compound & symmetry & case & measured & theory & calculated largest energy gap near the Fermi level [eV] & calculated occupied-unoccupied gap [eV] \\
\hline
β-CuGaO$_2$ & - & S replacing O ($\mathrm{S_{O}}$) (site 2 of 2), 1 in every 16 substituted & undoped CuGaO2 (Pna21): band gap 1.47 eV (powder, diffuse reflectance absorption edge) & HISS & 2.146 & 2.146 \\
monoclinic In$_3$AlAs$_4$ & Pm & - & - & HISS & 1.221 & 1.221 \\